DFT results

[HSE06 hybrid DFT] BeK2Rb2AsP (R3m, no. 160), -2% uniaxial strain parallel to [11-20]: calculated minimum direct band gap = 1.590 eV
[HSE06 hybrid DFT] AlIrTiMg (F-43m, no. 216), biaxially strained by +0.8% in the (001) plane: calculated minimum direct band gap = 1.816 eV
[HSE12s] 15R-ZnS (R3m), +3.6% uniaxial strain along [11-20]: calculated minimum direct band gap = 3.457 eV; vs measured: unstrained ZnS (zinc blende, F-43m): band gap = 3.68 eV (direct, bulk)
[M06-SX] Ga2AlPO7 (Cm, no. 8): calculated minimum direct band gap = 6.650 eV
[SOGGA] CdNa2S2 (P3m1, no. 156): calculated minimum direct band gap = 0.962 eV
[HSE06 hybrid DFT] Cd2MgPClI2 (Pm, no. 6), in the unit cell of MgCd2AsClI2: calculated minimum direct band gap = 2.432 eV
[HISS] MoSnS2Se2 (P-6m2, no. 187), in the unit cell of TiMoS2Se2: calculated minimum direct band gap = 1.721 eV
[r2SCAN meta-GGA] HfO2 (P42/nmc, no. 137), shear strain of +1.8% between the [001] and [110] directions: calculated minimum direct band gap = 5.343 eV; vs measured: unstrained HfO2 (monoclinic, P21/c): smallest direct gap = 5.61 eV (powder, 300 K, diffuse reflectance)
[HSE06 hybrid DFT] AgAlS2 (R-3m), -2.4% uniaxial strain along [1-100]: calculated minimum direct band gap = 3.063 eV, strain energy Es = 3.545 meV per atom, uniaxial stress σ (positive in tension) = -2.240 GPa; vs measured: unstrained AgAlS2 (chalcopyrite, I-42d): band gap = 3.13 eV
[GW (G₀W₀@PBE)] ordered Zr0.5Ti0.5O2 (C2, no. 5), +3% equibiaxial strain in (001), other strain components zero: calculated minimum direct band gap = 5.104 eV; vs measured: unstrained Zr0.5Ti0.5O2 (alloy, Pbcn): band gap = 3.65 eV (diffuse reflectance at room temperature)
[r²SCAN+SOC] hexagonal Ac2O3 (P-3m1), at 8 GPa: calculated minimum direct band gap = 4.139 eV
[QSGW] zinc-blende BeS, +2% equibiaxial strain in (110), other strain components zero: calculated minimum direct band gap = 7.415 eV
[HSE06 hybrid DFT] ordered Rb0.5Li0.5GaS2 (I-4, no. 82), biaxially strained by +3% in the (100) plane: calculated minimum direct band gap = 3.366 eV, strain energy Es = 6.914 meV per atom, mean biaxial stress (tension positive) = 1.475 GPa
[MS-B86bl] NiO2F2 (P-1), -2.4% uniaxial strain along [010]: calculated minimum direct band gap = 1.113 eV
[HSE06 hybrid DFT] Lu2Si2Se7 (C2/m, no. 12): calculated minimum direct band gap = 1.980 eV, hole effective mass mh* harmonically averaged over directions = 0.527 m_e
[HSE06 hybrid DFT] Fr6H2BrCl3 (Cm, no. 8): calculated minimum direct band gap = 3.602 eV